LaOBiS₂, sheet, in-plane strain: +1.6%, biaxial / PBE / average nearest-neighbor distance: 2.539 angstrom / thickness between the outermost atoms: 10.95 angstrom / shortest S–neighbor distance in the first coordination shell: 2.493 angstrom / largest S–ligand distance in the first coordination shell: 2.918 angstrom
ordered InP₀.₅Sb₀.₅ [Cm, #8], -1% isotropic strain within the (001) plane / LDA / volume: 22.9 Å3/atom
AlGa₂As₃ [I-4m2, #119], uniaxially strained by +2% along [110] / HSE06@PBE / calculated band gap: 1.20 eV
Fe₂Li₂PAs [P4mm, #99], uniaxially strained by -0.75% along [001] / SevenNet-0 (machine-learned potential) / volume: 14.4 Å3/atom
SnPtSe4 [P2/m], +1% biaxial strain in the (100) plane / r2SCAN+rVV10 / calculated minimum direct band gap: 0.704 eV
molybdenum phosphide [P6₃/mmc, #194] / PBEsol / ΔEf: -0.09 eV atom⁻¹
TiSiC₂ [P3m1, #156], uniaxially strained by -3% along [0001] / HSE06 / calculated band gap: 2.08 eV
Cu₂FeWSb₂ [P4mm, #99], under uniaxial strain of +4.5% in the [110] direction, other dimensions fixed / PBEsol / average nearest-neighbor distance: 2.588 angstrom / shortest Cu–neighbor distance in the first coordination shell: 2.524 angstrom / largest Cu–ligand distance in the first coordination shell: 2.670 angstrom
Ga₄Fe₂WMoGe₄ [I-42m, #121] / r2SCAN / density of states N(E) averaged over approximately EF ± 0.4 eV: 0.343 states/eV per atom / spin polarisation near the Fermi level: -36.76 % / largest local magnetic moment (spin contribution): 2.199 Bohr magnetons
B2 nickel monoaluminide / BLYP / volume: 12.6 Å3/atom; vs observed: volume 11.96 Å³/atom (diffraction)
Li4CoZnIn2 [R3m], +1.6% biaxial strain in the (10-10) plane, other dimensions held / WC / density of states N(E) averaged over approximately EF ± 0.2 eV: 0.475 states/eV per atom / ΔE vs. the undeformed cell: 3.745 meV/atom / avg. in-plane stress (+ = tension): 2.199 GPa
HgMnTe2 [P-4m2], +0.75% biaxial strain in the (001) plane / LDA / volume: 31.0 Å3/atom
B2 TiRu [Pm-3m], at 6 GPa / PBEsol / volume: 13.8 Å3/atom; vs observed: TiRu (Pm-3m) at ambient pressure: volume 14.47 Å³/atom (diffraction)
SiGeN₂O [Cc, #9], uniaxially strained by -2% along [100] / PBE / unit-cell parameter a: 9.027 angstrom / b-axis length: 5.713 angstrom / c lattice constant: 5.040 angstrom / ρ_calc: 3.698 g/cm³ / average nearest-neighbor distance: 1.703 angstrom / shortest Ge–neighbor distance in the first coordination shell: 1.773 angstrom
2H-aluminum nitride, uniaxially strained by +3% along [11-20] / PBEsol / hole effective mass (harmonic mean over directions): 0.647 m_e / ΔE vs. the undeformed cell: 8.680 meV/atom / applied uniaxial stress (σ > 0 for tension): 8.811 GPa
hexagonal lithium zinc antimonide, at 3 gigapascals / PBE+D3 / volume: 19.3 Å3/atom
CsLiMoO4 [I-4] / PBE / ΔEf: -2.24 eV atom⁻¹
HfO2 [P42/nmc], +2% uniaxial strain along [001] / GW (G0W0 from PBE) / calculated band gap: 6.29 eV; vs observed: unstrained HfO2 (monoclinic, P21/c): band gap 6.0 eV (approximate)
InCrO3 [R3c], +2% biaxial strain in the (10-10) plane, other dimensions held / MACE-MPA-0 (machine-learned potential) / ΔE vs. the undeformed cell: 10.71 meV/atom / avg. in-plane stress (+ = tension): 7.064 GPa
NbRb₂PAs [Immm, #71], at the lattice parameters of Rb₂VPAs / PBEsol / average nearest-neighbor distance: 2.744 angstrom / Nb-site bond length averaged over the 4 nearest neighbours: 2.406 angstrom
ordered Ge₀.₃₁₂₅Si₀.₆₈₇₅ [Pm, #6] / PBE (remark: doubtful: the gap is so narrow that the bands may be inverted) / hole effective mass (harmonic mean over directions): 0.187 m_e
zeta′-GaAg₂ / rSCAN / volume: 16.7 Å3/atom
rock-salt ScN [Fm-3m], +1.5% biaxial strain in the (001) plane / PBE / volume: 11.7 Å3/atom; vs observed: unstrained ScN (Fm-3m): volume 11.46 Å³/atom (diffraction)
AlGaO₃ [Cm, #8] / PBEsol / unit-cell parameter a: 12.07 angstrom / b-axis length: 2.981 angstrom / c lattice constant: 5.720 angstrom / ρ_calc: 4.811 g/cm³ / average nearest-neighbor distance: 1.826 angstrom / interaxial angle β in the conventional cell: 103.8 degrees
Pb2ZrSnO6 [P4mm], -3.6% uniaxial strain along [001], other dimensions held / PBE / hole effective mass (harmonic mean over directions): 0.637 m_e
Li4NiHg2Sn [R3m] / LDA / density of states N(E) averaged over approximately EF ± 0.2 eV: 0.336 states/eV per atom
VNb₂TaC₂ [Cm, #8] / r2SCAN / density of states N(E) averaged over approximately EF ± 0.2 eV: 0.318 states/eV per atom
BiSbSe₂Te, sheet / rSCAN / ionization potential: 5.82 eV
antimony sulfoiodide [Pnma, #62], +2% isotropic strain within the (001) plane / PBE+D3(BJ) / volume: 29.5 Å3/atom; vs observed: unstrained SbSI (Pnma): volume 29.49 Å³/atom (diffraction)
HgCd₄Se₂Te₃ [Imm2, #44], +1% isotropic strain within the (100) plane / PBEsol / largest Hg–ligand distance in the first coordination shell: 2.815 angstrom / out-of-plane strain normal to (100): -0.940 %
AlYLa₂O₆ [R-3, #148] / rSCAN / calculated minimum direct band gap: 5.271 eV
AlInScN₃ [P3m1, #156] / PBEsol / ΔEf: -0.98 eV atom⁻¹